{"formula": "silver bismuth tetraiodide", "sg": "Imma", "case": "(100) face", "xc": "r²SCAN+rVV10", "semilocal electron affinity [eV]": 4.24, "semilocal ionisation energy [eV]": 5.53, "experimental value": "AgBiI4 (cubic, Fd-3m): ionisation energy 6.3 eV (film, UPS)"}
{"formula": "gadolinium pyrosilicate", "sg": "P2₁/c", "case": "N interstitial defect", "xc": "r²SCAN", "change of the cell's net moment with one N atom added [μB]": 1}
{"formula": "C₇Nb₁₀", "sg": "C2/m", "case": "neutral C vacancy", "xc": "r²SCAN", "change of the net moment by a vacancy [μB]": 0.00}
{"formula": "La3SbO", "sg": "Pm-3m", "xc": "r²SCAN+rVV10, from the elastic constants", "longitudinal sound speed of a polycrystal [km/s]": 4.10, "shear sound speed of a polycrystal [km/s]": 2.06, "Debye temperature from the elastic constants [K]": 234}
{"formula": "AgSb", "sg": "Pmma", "xc": "r²SCAN+rVV10", "net moment [μB/atom]": 0.00}
{"formula": "SrCu2Ga", "sg": "R-3m", "case": "(10-14) surface", "xc": "r²SCAN+rVV10", "work function [eV]": 3.25}
{"formula": "lithium hexaboride", "sg": "Pm3̄m", "xc": "r²SCAN", "volume [Å³/atom]": 10.1}
{"formula": "antiperovskite Fe₃NPt", "case": "(310) face", "xc": "r²SCAN", "surface energy [J/m2]": 1.91}
{"formula": "Be₂CdTe₃", "sg": "Cmc2₁", "xc": "r²SCAN+rVV10", "volume [Å³/atom]": 25.9}
{"formula": "cristobalite-type BPO4", "sg": "I-4", "xc": "DD-r²SCANH", "calculated band gap [eV]": 12.11}
{"formula": "AuCa₂P", "sg": "R3̄m", "xc": "r²SCAN+rVV10", "volume [Å³/atom]": 26.1}
{"formula": "K2Se2O7", "sg": "C2/c", "case": "gap: G0W0, wavelength: 589, thickness: 500", "xc": "r²SCAN+rVV10 with independent particles and G0W0's gap, at 589 nm", "refractive index at 589 nm, if that lies below the direct gap": 1.61, "birefringence at 589 nm, if that lies below the direct gap": 0.017}
{"formula": "ZrNbB2", "sg": "Amm2", "case": "(001) surface", "xc": "r²SCAN+rVV10", "surface energy [J/m2]": 2.54}
{"formula": "Ba₈O₂₄TaZr₇", "sg": "Pm3̄m", "xc": "r²SCAN0", "volume [Å³/atom]": 14.5}
{"formula": "As₃RbSn₃", "sg": "Pnma", "case": "(001) face", "xc": "r²SCAN", "adsorption energy of whole H2 in r2SCAN [eV]": -0.06}
{"formula": "O₇Ta₂Zn₂", "sg": "C2/m", "xc": "r²SCAN", "electronic permittivity by r2SCAN": 3.82}
{"formula": "Hf₇O₅₆P₁₆Rh", "sg": "P1", "xc": "r²SCAN0", "volume [Å³/atom]": 14.2}
{"formula": "Ag2Mo2O7", "sg": "P-1", "xc": "HSE06", "volume [Å³/atom]": 14.3, "experimental value": "volume 13.36 Å³/atom (diffraction)"}
{"formula": "Zn3(BO3)(PO4)", "sg": "Pna21", "xc": "G0W0 from r²SCAN", "calculated excess of the least direct gap over the band gap by G0W0, before the exciton [eV]": 0.21}
{"formula": "C₃Nd₂W₂", "sg": "C2/m", "xc": "r²SCAN, for its lowest face", "surface energy [J/m²]": 1.48, "work function [eV]": 3.26}
{"formula": "Hf5AgSn3", "sg": "P63/mcm", "xc": "r²SCAN+rVV10", "bulk modulus [GPa]": 128}
{"formula": "Pd₂Si₂Y", "sg": "I4/mmm", "case": "(116) face", "xc": "PBEsol", "work function [eV]": 4.11}
{"formula": "Bi₁₄S₈Te₁₃", "sg": "R3", "xc": "r²SCAN+rVV10", "shear modulus [GPa]": 19, "Young's modulus [GPa]": 46}
{"formula": "Ba₄Ge₂Se₃Te₅", "sg": "P1", "xc": "the study of doping limits (r²SCAN+rVV10, against HSE06's band edges)", "n-type doping limit below the conduction-band bottom [eV]": 0.16}